Simulation summary

| Compound | Space group | Functional | Remark | Result | observed |
|---|---|---|---|---|---|
| Zr3Ti3N | Fd-3m | r²SCAN | - | max. atomic moment 0.89 μ_B; μ_0M_s 0.27 T; absolute value of the spin polarization at E_F 3 %; energy gain of the FM state over the most stable alternative spin configuration 36 meV per magnetic atom | - |
| NiTeO3 | Pnma | r²SCANh | - | max. atomic moment 1.69 μ_B; μ_0M_s 0.00 T; energy gain of the FM state over the most stable alternative spin configuration -25 meV per magnetic atom | ordered moment 1.88 μB (for Ni, along b, 2.5 K, neutron powder diffraction) |
| LiO2Ru | C2/m | r²SCAN | - | max. atomic moment 0.64 μ_B; μ_0M_s 0.00 T; energy gain of the FM state over the most stable alternative spin configuration -1 meV per magnetic atom | - |
| Co2FeSn3 | Pmma | r²SCAN | - | max. atomic moment 2.66 μ_B; μ_0M_s 0.00 T; absolute value of the spin polarization at E_F 0.00 % | - |
| tetragonal rutile O2V | - | r²SCAN | - | max. atomic moment 0.89 μ_B; μ_0M_s 0.40 T; absolute value of the spin polarization at E_F 100 %; energy gain of the FM state over the most stable alternative spin configuration 20 meV per magnetic atom | - |
| O5PSnV | P-1 | r²SCAN+U | - | max. atomic moment 1.53 μ_B; μ_0M_s 0.00 T; energy gain of the FM state over the most stable alternative spin configuration -1 meV per magnetic atom | - |
| EuK3O8V2 | P2_1/m | r²SCAN | the magnetic order is undecided | max. atomic moment 5.95 μ_B; μ_0M_s 0.32 T; energy gain of the FM state over the most stable alternative spin configuration 0.0 meV per magnetic atom | - |
| Fe3Ir | Fm-3m | r²SCAN | - | max. atomic moment 3.08 μ_B; μ_0M_s 2.20 T; absolute value of the spin polarization at E_F 15 %; energy gain of the FM state over the most stable alternative spin configuration 177 meV per magnetic atom | - |
| ZrCo4Al | F-43m | r²SCAN | - | max. atomic moment 1.59 μ_B; μ_0M_s 0.80 T; absolute value of the spin polarization at E_F 51 %; energy gain of the FM state over the most stable alternative spin configuration 43 meV per magnetic atom | - |
| CuMoO4-III | - | r²SCAN | - | max. atomic moment 0.65 μ_B; μ_0M_s 0.00 T; energy gain of the FM state over the most stable alternative spin configuration -22 meV per magnetic atom | - |
| MgMn2Si2 | I4/mmm | r²SCAN | - | max. atomic moment 2.45 μ_B; μ_0M_s 0.00 T; absolute value of the spin polarization at E_F 0.00 %; energy gain of the FM state over the most stable alternative spin configuration -11 meV per magnetic atom | - |
| GeRh3Ta2 | P6_3/mmc | r²SCAN | the magnetic order is undecided | max. atomic moment 0.27 μ_B; μ_0M_s 0.00 T; absolute value of the spin polarization at E_F 0.00 %; energy gain of the FM state over the most stable alternative spin configuration -1 meV per magnetic atom | - |
| Ni15SbZn4 | P4/mmm | r²SCAN | the magnetic order is undecided | max. atomic moment 0.59 μ_B; μ_0M_s 0.00 T; absolute value of the spin polarization at E_F 0.00 %; energy gain of the FM state over the most stable alternative spin configuration -1 meV per magnetic atom | - |
| NiPt2Sc4 | I4/mmm | r²SCAN | the magnetic order is undecided | max. atomic moment 0.36 μ_B; μ_0M_s 0.00 T; absolute value of the spin polarization at E_F 0.00 %; energy gain of the FM state over the most stable alternative spin configuration -2 meV per magnetic atom | - |
| UCo2Ge2 | I4/mmm | r²SCAN | - | max. atomic moment 2.30 μ_B; μ_0M_s 0.04 T; absolute value of the spin polarization at E_F 11 %; energy gain of the FM state over the most stable alternative spin configuration -70 meV per magnetic atom | - |
| Co2FeGa | Fm-3m | r²SCAN | - | max. atomic moment 2.95 μ_B; μ_0M_s 1.32 T; absolute value of the spin polarization at E_F 6 % | saturation moment per atom 1.29 μB |
| BaLaCuO2(BO3) | P4bm | r²SCAN | - | max. atomic moment 0.51 μ_B; μ_0M_s 0.00 T | - |
| Er2FeGe4 | Amm2 | r²SCAN+rVV10 | 4f moments left out | max. atomic moment 1.95 μ_B; μ_0M_s 0.00 T; absolute value of the spin polarization at E_F 0.00 %; energy gain of the FM state over the most stable alternative spin configuration -69 meV per magnetic atom | - |
| Mg3Mn2Co7 | R-3m | r²SCAN | - | max. atomic moment 3.42 μ_B; μ_0M_s 1.32 T; absolute value of the spin polarization at E_F 57 %; energy gain of the FM state over the most stable alternative spin configuration 31 meV per magnetic atom | - |
| Cr4O9P2 | P2_1/c | r²SCAN+U | - | max. atomic moment 3.12 μ_B; μ_0M_s 0.00 T; energy gain of the FM state over the most stable alternative spin configuration -34 meV per magnetic atom | - |
| Bi3FeMo2O12 | C2/c | r²SCAN+U | - | max. atomic moment 3.85 μ_B; μ_0M_s 0.00 T; energy gain of the FM state over the most stable alternative spin configuration -4 meV per magnetic atom | - |
| CrVO4-type O4PTi | - | r²SCAN | - | max. atomic moment 0.66 μ_B; μ_0M_s 0.00 T; energy gain of the FM state over the most stable alternative spin configuration -38 meV per magnetic atom | - |
| ScSnTh | I4/mmm | r²SCAN | the magnetic order is undecided | max. atomic moment 0.36 μ_B; μ_0M_s 0.00 T; absolute value of the spin polarization at E_F 0.00 %; energy gain of the FM state over the most stable alternative spin configuration -3 meV per magnetic atom | - |
| CrGeO4 | I4_1md | r²SCAN | - | max. atomic moment 1.78 μ_B; μ_0M_s 0.41 T; energy gain of the FM state over the most stable alternative spin configuration 30 meV per magnetic atom | - |
| NiCoS4 | P21/c | r²SCAN | - | max. atomic moment 1.27 μ_B; μ_0M_s 0.13 T; absolute value of the spin polarization at E_F 100 %; energy gain of the FM state over the most stable alternative spin configuration -24 meV per magnetic atom | - |
| O3TiV | R3c | r²SCAN | - | max. atomic moment 1.76 μ_B; μ_0M_s 0.00 T; energy gain of the FM state over the most stable alternative spin configuration -116 meV per magnetic atom | - |
| La5O13Si3 | P6_3/m | r²SCAN | - | max. atomic moment 0.17 μ_B; μ_0M_s 0.00 T; energy gain of the FM state over the most stable alternative spin configuration -2 meV per magnetic atom | - |
| B6Co21In2 | Fm-3m | r²SCAN | - | max. atomic moment 2.14 μ_B; μ_0M_s 1.15 T; absolute value of the spin polarization at E_F 50 %; energy gain of the FM state over the most stable alternative spin configuration 36 meV per magnetic atom | - |
| Li2TiV2O6 | C2/m | r²SCAN+U | - | max. atomic moment 1.47 μ_B; μ_0M_s 0.00 T; energy gain of the FM state over the most stable alternative spin configuration -40 meV per magnetic atom | - |
| Al24O40Zn3 | Cm | HSE06 | the magnetic order is undecided | max. atomic moment 0.71 μ_B; μ_0M_s 0.04 T | - |
| Al8LuMn4 | I4/mmm | r²SCAN | - | max. atomic moment 2.67 μ_B; μ_0M_s 0.00 T; absolute value of the spin polarization at E_F 0.00 %; energy gain of the FM state over the most stable alternative spin configuration -31 meV per magnetic atom | - |
| GaGd3O | Pm-3m | r²SCAN | - | max. atomic moment 7.01 μ_B; μ_0M_s 0.00 T; absolute value of the spin polarization at E_F 0.00 %; energy gain of the FM state over the most stable alternative spin configuration -24 meV per magnetic atom | - |